Computed values

r²SCAN run on Bi2InSe4Cl (space group C2/m) (remark: doubtful: it relaxed to a cell whose proportions differ from the given one's by over 8%) finished: volume = 27.8 Å³/atom
HSE run on Li₁₀P₂S₁₂Si (space group P4₂mc) finished: conduction-band effective mass = 0.53 m₀
EAM (force field) run on Ni₇Pd₅ (space group Cmmm) finished: volume = 12.8 Å³/atom
GW (G0W0@r²SCAN) run on Cd₂CuGaS₄ (space group Pmn2₁) finished: calculated energy gap = 1.52 eV
GAM run on delafossite AgInO₂, -3% biaxial strain in the (11-20) plane, other dimensions held finished: conduction-band effective mass = 0.29 m₀
AM05 run on La₃MgRu (space group Pm-3m), +1% biaxial strain in the (001) plane, other dimensions held finished: density of electronic states g(E) within roughly 0.2 eV on either side of the Fermi level = 0.930 states/eV per atom, elastic strain energy = 2.436 meV/atom, average in-plane stress (tensile positive) = 1.057 GPa
GGA-PBEsol run on Hf₂InTi₂ (space group Pmmm) finished: density of electronic states g(E) within roughly 0.2 eV on either side of the Fermi level = 1.200 states/eV per atom
PET-OMat-S (machine-learned potential) run on CdNi₄Y (space group F-43m), +0.5% biaxial strain in the (001) plane finished: volume = 14.5 Å³/atom
LDA+U+SOC run on SrTiO3 (space group R-3c) finished: calculated energy gap = 2.32 eV; vs measured: SrTiO3 (Pm-3m): band gap 3.2 eV (298 K)
BEEF-vdW run on Ag₄BaMg₂ (space group I4/mmm) finished: density of electronic states g(E) within roughly 0.2 eV on either side of the Fermi level = 0.328 states/eV per atom
WC run on Br₂Cl₄Rb₂Te (space group I4/mmm) finished: conduction-band effective mass = 0.58 m₀
PET-OMat-S (machine-learned potential) run on HgNi₂Sc₃ (space group P4/mmm) finished: bulk modulus K = 93 GPa
GGA-PBEsol run on IrSi (space group P6₃/mmc) finished: bulk modulus K = 234 GPa
PET-OMat-S (machine-learned potential) run on Hf6ScGaN (space group P3m1) finished: lowest zone-center optical phonon frequency (negative if imaginary) = 54.13 cm^-1
HSE run on AsSc₃Se₅Y₃ (space group Cm) finished: E_f = -1.85 eV atom⁻¹
r²SCAN run on As₂Ga₅Sb₃ (space group C2) finished: average Sb-site bond length (4 nearest neighbors) = 2.644 Å
GGA-PBEsol run on CHfMn (space group P-62m), -2.4% biaxial strain in the (0001) plane, other dimensions held finished: density of electronic states g(E) within roughly 0.2 eV on either side of the Fermi level = 0.582 states/eV per atom, elastic strain energy = 28.72 meV/atom, average in-plane stress (tensile positive) = -18.29 GPa
GGA-PBEsol run on A15 Nb₃Sn (space group Pm-3n) finished: volume = 18.2 Å³/atom; vs measured: volume 18.64 Å³/atom (diffraction)
r²SCAN+D3(BJ) run on SiP (space group R-3m) finished: volume = 20.2 Å³/atom; vs measured: SiP (Cmc21): volume 20.64 Å³/atom (293 K, diffraction)
WC run on InPd₄SbSn₂ (space group I4/mmm), on the lattice of Au4InSn2Sb (remark: doubtful) finished: density of electronic states g(E) within roughly 0.2 eV on either side of the Fermi level = 0.607 states/eV per atom
LAK run on AuPt₅ (space group Cmmm) finished: reflectance at 589 nm = 73.55 %, optical constant n at 589 nm = 1.925, k (589 nm) = 4.534, optical constant n at 193 nm = 1.733, k (193 nm) = 1.469
evGW@r²SCAN run on AlLaO₆W (space group P312) finished: calculated Eg^dir = 5.618 eV
GGA-PBEsol run on Br₃Cs (space group R-3m) finished: hole eff. mass (directional harmonic avg.) = 1.709 m₀
r²SCANh run on BeCdPb₂Te₄ (space group P3m1) finished: calculated Eg^dir = 1.537 eV
AM05 run on CdPbSe₃Zn (space group P3m1) finished: E_f = -0.44 eV atom⁻¹
r²SCAN run on Co₂FeNb (space group P4/mmm) (remark: not the ground state; doubtful: it relaxed to a cell whose proportions differ from the given one's by over 8%) finished: density of electronic states g(E) within roughly 0.2 eV on either side of the Fermi level = 0.513 states/eV per atom, average Fermi velocity = 3.794 10⁵ m/s, spin polarisation in the vicinity of the Fermi level = -1.85 %, Voigt–Reuss–Hill shear modulus = 87.59 GPa, E_VRH = 227.3 GPa, elastic stiffness constant C11 = 258.0 GPa
r²SCAN run on Rh2CoPtAl4 (space group R-3m), -1% biaxial strain in the (0001) plane finished: calculated energy gap = 0.00 eV
MS-PBEl run on Al₃AsB₄N₆ (space group R3m), +0.8% biaxial strain in the (0001) plane finished: volume = 9.2 Å³/atom
WC run on RbNaMoF6 (space group P312) finished: net magnetization = 0.22 μ_B/atom
r²SCAN run on luzonite AsCu₃S₄, at 4.5 GPa finished: volume = 17.2 Å³/atom; vs measured: AsCu3S4 (Pmn21) at ambient pressure: volume 18.27 Å³/atom (diffraction)
r²SCAN run on Mo₂Si₄TaTi (space group Pmm2), +1.2% biaxial strain in the (100) plane finished: average in-plane stress (tensile positive) = 3.219 GPa
vdW-DF2 run on Na3Ag3Zn2NiO6 (space group P31m) (remark: doubtful: the average over energy may be far from the value at the Fermi level itself, and can even change the other way) finished: density of electronic states g(E) within roughly 0.4 eV on either side of the Fermi level = 0.340 states/eV per atom